Simulation summary

In the lab, Sr3Cu2Sc2O5S2 (I4/mmm) shows a band gap of 3.14 eV (undoped). With DFT-HSE06, we obtain for Sr₃Cu₂Sc₂O₅S₂ (I4/mmm) a computed energy band gap of 3.10 eV.
Experimentally, BaNi2As2 (I4/mmm) has a band gap of 0 eV (metallic, no gap). Calculations on ThCr2Si2-type BaNi₂As₂ with DFT-r2SCAN yield a computed energy band gap of 0.00 eV.
Experimentally, Cs2TiBr6 (Fm-3m) has an optical gap of 1.76 eV (diffuse reflectance). With DFT-HSE06, we obtain for vacancy-ordered double perovskite Cs₂TiBr₆ a computed energy band gap of 2.76 eV.
With DFT-PBEsol, we obtain for Pd₄Ag₂P (palladium silver phosphide) (P4/mmm) a computed energy band gap of 0.00 eV.
With DFT-r2SCAN, we obtain for YZrP (Pnma) a computed energy band gap of 0.00 eV.
Calculations on Sr3CaBr8 (Pm-3m) with r2SCAN+rVV10 yield a computed energy band gap of 4.44 eV.
With DFT-HSE06, we obtain for CdI2-type NiO₂ a computed energy band gap of 2.48 eV.
With DFT-HSE06, we obtain for PtSiS (Pmn2₁) a computed energy band gap of 1.08 eV.
Calculations on RbCaSb (rubidium calcium antimonide) (P4/nmm) with DD-r2SCANH with spin-orbit coupling yield a computed energy band gap of 2.83 eV.
Calculations on KCdSb (potassium cadmium antimonide) (Pnma) with DFT-HSE06 yield a computed energy band gap of 0.69 eV.
With DFT-HSE06, we obtain for K₃TmV₂O₈ (potassium thulium vanadium oxide) (P3̄m1) (remark: 4f levels left out) a computed energy band gap of 4.98 eV.
Calculations on BNH2 (Amm2) with HSE06+D3 yield a computed energy band gap of 4.66 eV.
Calculations on GaAsO₄ (P4̄3n) with DFT-HSE06 yield a computed energy band gap of 5.76 eV.
With DFT-HSE06, we obtain for RbNbO₂ (rubidium niobium oxide) (P6₃/mmc) a computed energy band gap of 1.49 eV.
With GW (G₀W₀@r2SCAN), we obtain for Na₃Ti₂Si₂O₈(PO₄) (Cc) a computed energy band gap of 5.73 eV.
Calculations on SrBO₂(ClO₂) (Cm) with GW (G₀W₀@r2SCAN) yield a computed energy band gap of 6.34 eV.
With DFT-HSE06, we obtain for Mo₂TeS₃ (P3m1) a computed energy band gap of 0.57 eV.
Measurements on GaN (P63mc) find a band gap of 3.4 eV (bulk). With DFT-HSE06, we obtain for wurtzite GaN (P63mc) a computed energy band gap of 3.25 eV.
With DFT-r2SCAN, we obtain for ZrNi₂Pt intermetallic (Cmcm) a computed energy band gap of 0.00 eV.
When YZnAsO (P4/nmm) is measured, the band gap is 1.9 eV (optical). Calculations on YZnAsO (P4/nmm) with DD-r2SCANH with spin-orbit coupling yield a computed energy band gap of 2.01 eV.
With r2SCAN+rVV10, we obtain for LiMgI (lithium magnesium iodide) (Cmcm) a computed energy band gap of 0.00 eV.
With DFT-PBEsol, we obtain for Li2MgCl4 (Cmc21) a computed energy band gap of 5.39 eV.
With DFT-r2SCAN, we obtain for Cs₂SbO₂(AsO₄) (P2₁/m) a computed energy band gap of 3.48 eV.
Calculations on dolomite CaMg(CO₃)₂ (R3̄) with DFT-HSE06 yield a computed energy band gap of 7.21 eV.
With r2SCAN+rVV10, we obtain for BaAuSF (P4/nmm) a computed energy band gap of 0.83 eV.
With DFT-HSE06, we obtain for LiTiPdIn intermetallic (F4̄3m) a computed energy band gap of 0.83 eV.
Calculations on CaSiH₆ (F4̄3m) with DFT-HSE06 yield a computed energy band gap of 2.79 eV.
With DFT-HSE06, we obtain for NaLaTi₂O₆ (sodium lanthanum titanium oxide) (R32) a computed energy band gap of 3.63 eV.
With DFT-HSE06, we obtain for KLuSe₂ (potassium lutetium selenide) (R3̄m) a computed energy band gap of 2.83 eV.
With DFT-HSE06, we obtain for CuGaI4 (Pban) a computed energy band gap of 2.27 eV.
Calculations on Mn₄Se₃S (Pm3̄m) with r2SCAN+rVV10 yield a computed energy band gap of 1.68 eV.
Calculations on LiLuMgN₂ (lithium lutetium magnesium nitride) (P3m1) with DD-r2SCANH with spin-orbit coupling yield a computed energy band gap of 2.94 eV.